orthorhombic BaCu2Se2 by HSE → computed E_gap 1.75 eV [experiment: band gap = 1.8 eV (powder, 295 K, diffuse reflectance)]
CuAlS2 (P3m1) by r²SCAN → B0 99 GPa [experiment: CuAlS2 (I-42d): bulk modulus = 99 GPa (300 K, X-ray diffraction under pressure)]
RaTaCl7 (P312) by GGA-PBE → formation energy -1.74 eV/atom
(H3O)UO2(PO4) (Pc) by r²SCAN+rVV10 → ρ_calc 4.14 g/cm3, E_compound − E_competing phases -19 meV atom⁻¹, E_coh per atom 5.24 eV/atom
Zr2(CN2)N2 (P-3m1) by r²SCAN+rVV10 → formation energy -1.33 eV/atom
RbCr2F6 (P2_12_12_1) by r²SCAN+U → volume 17.1 Å³/atom
potassium azide (R-3m) by HSE06, on the structure from r²SCAN → ε∞ (HSE06) 2.13 [experiment: KN3 (I4/mcm): electronic permittivity = 2.3]
Eu2H2ICl (P4/nmm) by r²SCAN → ρ_calc 5.85 g/cm3, E_compound − E_competing phases 28 meV atom⁻¹, E_coh per atom 3.45 eV/atom, electronic DOS g(EF) 0.09 per eV per atom